| Compound | Space group | System | Method | Volume per atom [Å^3/atom] | lab value |
|---|---|---|---|---|---|
| Li<sub>2</sub>GeF<sub>6</sub> | P-31m | - | TM | 9.5 | Li2GeF6 (P321): volume = 10.48 Å³/atom (diffraction) |
| LaAu5F8 | I-4m2 | - | DFT (r2SCAN) | 18.2 | - |
| SrMg<sub>4</sub>InPd<sub>2</sub> | Immm | - | SevenNet-0 (machine-learned potential) | 23.1 | - |
| MgO | P6<sub>3</sub>/m | - | DFT (PBEsol) | 14.3 | MgO (Fm-3m): volume = 9.35 Å³/atom (300 K, diffraction) |
| Ni<sub>5</sub>PtB<sub>6</sub> | Cm | - | hybrid DFT (HSE06) | 9.1 | - |
| Rb<sub>3</sub>Sc<sub>3</sub>Te<sub>4</sub>Se<sub>2</sub> | C2/m | - | PET-MAD-S 1.6 (machine-learned potential) | 32.0 | - |
| HfW<sub>5</sub>Ga<sub>2</sub> | P-4m2 | - | PET-OMat-S (machine-learned potential) | 16.3 | - |
| Na<sub>2</sub>AuPO<sub>4</sub> | I-42m | - | DFT (PBEsol) | 13.7 | - |
| AuSn | Cmcm | - | DFT (PBEsol) | 21.5 | AuSn (P63/mmc): volume = 22.35 Å³/atom (diffraction) |
| InSnBi | F-43m | - | OFR2 | 31.3 | - |
| CuAgHgSnSe4 | I-4 | - | LDA+U | 24.9 | - |
| Sr2Cr3As2O2 | I-4m2 | - | DFT (PBEsol) | 16.0 | - |
| Li<sub>2</sub>TeIBr<sub>5</sub> | Cm | - | optB88-vdW | 29.3 | - |
| Mg2Cd3Te5 | I-4m2 | +1.6% uniaxial strain along [100] | DFT (PBEsol) | 34.0 | - |
| Ag4PbSiS6 | Cm | - | MACE-MPA-0 (machine-learned potential) | 24.1 | - |
| Cs<sub>2</sub>SeI<sub>4</sub> | I4/mmm | - | PET-MAD-S 1.6 (machine-learned potential) | 51.8 | - |